Calculated properties

We ran DFT (LDA) on t-selenium (remark: doubtful: it relaxed to a cell whose proportions differ from the given one's by over 8%) and found that its electron effective mass is 0.05 m_e. We ran DFT-r2SCAN on TaNbC2 in P4/mmm (+1.5% uniaxial strain along [110]) and found that its a-axis length is 3.183 Å, its c is 4.460 Å, its theoretical density is 10.95 g/cm³, its nearest-neighbor distance averaged over all atoms is 2.230 Å, its shortest C–neighbor distance in the first coordination shell is 2.230 Å and its first-shell C bond distance (max.) is 2.271 Å. We ran PBE+D3 on SrCd2As2 in P-3m1 and found that its minimum optical phonon frequency ω_min at the Γ point (imaginary modes negative) is 58.49 1/cm. When CoCu5Sn6 in P-3m1 (+1% uniaxial strain along [1-100]) is calculated with DFT-PBE, the a-axis length is 4.160 Å, the c is 15.30 Å, the theoretical density is 7.951 g/cm³, the nearest-neighbor distance averaged over all atoms is 2.614 Å, the shortest Co–neighbor distance in the first coordination shell is 2.512 Å and the first-shell Co bond distance (max.) is 2.654 Å. When wurtzite aluminum antimonide in P6_3mc (+0.75% (0001) biaxial strain) is calculated with DFT-PBEsol (remark: doubtful), the εs is 13. Measurements on unstrained AlSb (F-43m) find a static permittivity of 12.04. We ran DFT-r2SCAN on YNbO4 (yttrium niobate) in P2_1/c and found that its directionally averaged hole effective mass (harmonic mean) is 3.653 m_e. We ran DFT-PBEsol on LiGa2 in P6/mmm and found that its N(EF) is 0.339 states/eV per atom, its Voigt–Reuss–Hill shear modulus is 18.44 GPa, its VRH-averaged elastic modulus E is 49.51 GPa, its c11 is 98.72 GPa, its c12 is 43.34 GPa and its c13 is 32.62 GPa. We ran PBE+D3(BJ) on SnPtS3Se in P3m1 (+1.6% biaxial strain parallel to (0001), zero out-of-plane strain) and found that its strain-induced change in total energy is 5.900 meV per atom and its mean in-plane stress σ∥ (positive = tensile) is 2.916 GPa. We ran DFT-PBEsol on κ-Fe3AlC in Pm-3m and found that its minimum optical phonon frequency ω_min at the Γ point (imaginary modes negative) is 170.2 1/cm. We ran PBE+D3(BJ) on ZrCl4 in P2/c (-3.6% biaxial strain in the (001) plane) and found that its εs is 7. We ran DFT (LDA) on CdHgSeTe in R3m (under uniaxial strain of +1% in the [0001] direction, other dimensions fixed) and found that its strain-induced change in total energy is 0.764 meV per atom and its stress along the uniaxial loading direction (positive for tension) is 0.794 GPa. We ran DFT-HSE06 on TiWSe5 in Pmn2_1 (P = 2.5 GPa) and found that its calculated Eg (direct) is 1.219 eV.